First-principles data

1. GaN, +1% equibiaxial strain in (0001): GGA-PBEsol cell volume per atom 12 Å3/atom [measured: unstrained GaN (P63mc): volume 11.52 Å³/atom (diffraction)]
2. InB3N4 (space group P3m1): GGA-PBEsol density of electronic states g(E) within roughly 0.2 eV on either side of the Fermi level 0.163 states/eV per atom
3. delta-HfN: BLYP cell volume per atom 12 Å3/atom [measured: volume 11.53 Å³/atom (diffraction)]
4. tetragonal Al2LuO6Y (space group I-42m, #121): SevenNet-l3i5 (machine-learned potential) wavenumber of the lowest-lying optical phonon at the Brillouin zone centre (negative if imaginary) -191.8 cm^-1
5. BP, two-dimensional (2D) nanosheet: LDA (VWN) calculated Eg (direct) 0.839 eV
6. Hf6TaSi7 (space group C2/m): PET-OMat-S (machine-learned potential) wavenumber of the lowest-lying optical phonon at the Brillouin zone centre (negative if imaginary) 59.55 cm^-1
7. rhombohedral ordered AlP0.5As0.25Sb0.25 (space group R3m, #160): GGA-PBEsol formation energy per atom -0.4 eV/atom
8. tetragonal O4TaW (space group P-421m, #113), in the WIrO4 lattice: GGA-PBE average nearest-neighbor distance 1.968 Å, average distance from the Ta site to its 6 nearest neighbors 2.031 Å
9. rhombohedral FePt (space group R-3m, #166): GGA-PBE magnetic moment 1.6 μ_B/atom [measured: FePt (P4/mmm): net moment 1.7 μB/atom]
10. monoclinic GeHf2N4 (space group P21/m, #11), at 5 GPa: GGA-PBEsol cell volume per atom 14 Å3/atom
11. Si3CSn2 (space group P3m1), +3% biaxial strain in the (0001) plane: LDA density of electronic states g(E) within roughly 0.2 eV on either side of the Fermi level 0.092 states/eV per atom, strain energy Es 19.09 meV atom⁻¹, mean in-plane stress σ∥ (positive = tensile) 4.998 GPa
12. tetragonal F6InY (space group P4/mmm, #123): r²SCAN (remark: doubtful) hole effective mass (harmonic mean over directions) 3.588 m0
13. orthorhombic As2GaIn2N (space group Imm2, #44): PBE+D3(BJ) density of electronic states g(E) within roughly 0.2 eV on either side of the Fermi level 0.105 states/eV per atom
14. LiGeVO4 (space group Cmcm): PBE+U maximum local spin moment 1.890 Bohr magnetons
15. wurtzite GaSb, under uniaxial strain of -1.5% in the [0001] direction, other dimensions fixed: MACE-MPA-0+D3(BJ) (machine-learned potential) strain energy Es 2.430 meV atom⁻¹, axial stress under uniaxial loading (tensile positive) -1.857 GPa
16. Br2Cd, two-dimensional (2D) nanosheet, in the CdCl2 lattice: GGA-PBE E_vac − E_CBM 3.8 eV
17. tetragonal Ba2NbO6Ti (space group P4/mmm, #123): GGA-PBE density of electronic states g(E) within roughly 0.2 eV on either side of the Fermi level 0.214 states/eV per atom, arithmetic mean of the Voigt and Reuss shear moduli 100.1 GPa, polycrystalline Young's modulus (Hill) 249.6 GPa, Poisson's ratio from the Hill-averaged bulk and shear moduli 0.246, longitudinal wave velocity of the polycrystalline aggregate 6.881 km/s, transverse sound velocity vt of the polycrystalline aggregate 3.993 km/s
18. monoclinic GeO8Zr3 (space group C2/m, #12): GGA-PBE wavenumber of the lowest-lying optical phonon at the Brillouin zone centre (negative if imaginary) 61.10 cm^-1, direction-averaged optical dielectric constant 5.073, orientationally averaged refractive index in the long-wavelength limit 2.252
19. rhombohedral ordered Hg0.5Zn0.5Se0.5Te0.5 (space group R3m, #160): MACE-MPA-0 (machine-learned potential) wavenumber of the lowest-lying optical phonon at the Brillouin zone centre (negative if imaginary) -43.93 cm^-1
20. orthorhombic ordered Hf0.5Ti0.5Si (space group Cmmm, #65): GGA-PBE cell volume per atom 16 Å3/atom
21. tetragonal KMgP (space group P4/nmm, #129), -1.5% equibiaxial strain in (110): PET-OMat-S+D3(BJ) (machine-learned potential) strain energy Es 2.862 meV atom⁻¹, mean in-plane stress σ∥ (positive = tensile) -1.319 GPa
22. orthorhombic Al6Cu5Ir (space group Pmmm, #47): GGA-PBE formation energy per atom -0.3 eV/atom
23. NaCl-type SSr: LAK average electron effective mass 0.43 m0
24. HfZn (space group Pm-3m): WC calculated VBM–CBM gap 0.0 eV
25. hexagonal O8SiSn6 (space group P63mc, #186): HSE06@PBE calculated Eg (direct) 2.398 eV
26. cubic FeRu (space group Pm-3m, #221): PET-OMat-S (machine-learned potential) cell volume per atom 13 Å3/atom
27. Cr2Tl (space group I4/mmm), +1.5% uniaxial strain along [001]: LDA calculated VBM–CBM gap 0.0 eV
28. AuCuSnBi (space group P3m1): GGA-PBEsol (remark: doubtful) average electron speed at the Fermi level 8.127 10⁵ m/s
29. orthorhombic C2O6Zr (space group C222, #21): GGA-PBE calculated VBM–CBM gap 2.9 eV
30. rhombohedral Al6As6GaSb (space group R3m, #160), -1% equibiaxial strain in (0001): GFN1-xTB (tight binding) cell volume per atom 22 Å3/atom
31. CaIn2 (space group P63/mmc): PBE+D3(BJ) density of electronic states g(E) within roughly 0.2 eV on either side of the Fermi level 0.168 states/eV per atom
32. BiGeSbSe4, two-dimensional (2D) nanosheet, +2.4% equibiaxial in-plane strain: GGA-PBEsol average nearest-neighbor distance 2.801 Å, thickness d from the bottommost to the topmost atom 10.12 Å, shortest Bi nearest-neighbour distance 2.863 Å, d_max from Bi to its first coordination shell 3.048 Å